GW (G0W0 from PBE) gives YSeH (P-6m2) (+2.4% uniaxial strain along [11-20]) a calculated band gap of 2.26 eV.
GLLB-SC predicts that Ge2Bi2Te5 (#8) (+1.6% biaxial strain in the (001) plane) has a calculated band gap of 0.61 eV.
PBE0 gives SiGe (#40) (-0.8% uniaxial strain along [100]) a calculated band gap of 1.61 eV. Measurements on Si0.5Ge0.5 (alloy, amorphous) find an optical gap of 1.45 eV (film, hydrogenated a-Si,Ge:H, about 50 at.% Ge, glow discharge, Tauc plot).
r2SCAN+D3(BJ) predicts that WMoSe4 (P-6m2) (+2% biaxial strain in the (0001) plane, other dimensions held) has a calculated band gap of 0.74 eV. In the lab, Mo0.5W0.5Se2 (monolayer, P63/mmc) shows an optical gap of 1.63 eV (monolayer, 12 K, photoluminescence).
SCAN gives tin carbide (SnC) (#194) (remark: doubtful: the gap is so narrow that the bands may be crossed or inverted) a calculated band gap of 0.14 eV.
GGA-PBE gives Hf2Si2PBr (#99) (on the lattice of Hf2Si2PCl) a calculated band gap of 0.00 eV.
HSE06@PBE predicts that KAlSiO4 (P31c) (-3% biaxial strain in the (0001) plane) has a calculated band gap of 6.54 eV.
GGA-PBEsol predicts that Ga6AlP3As4 (R3m) (+2% biaxial strain in the (0001) plane, other dimensions held) has a calculated band gap of 0.71 eV.
GW (G0W0 from PBE) gives Al5GaN6 (#156) a calculated band gap of 4.98 eV.
DFT-LDA predicts that Ga3N2As (#156) (+0.5% biaxial strain in the (0001) plane) has a calculated band gap of 0.00 eV.
HSE06@PBE gives WMo3S8 (P-6m2) (+2% biaxial strain in the (0001) plane, other dimensions held) a calculated band gap of 1.22 eV.
HSE06@PBE gives Mg3F2Br4 (I4/mmm) (+1.2% biaxial strain in the (001) plane) a calculated band gap of 4.47 eV.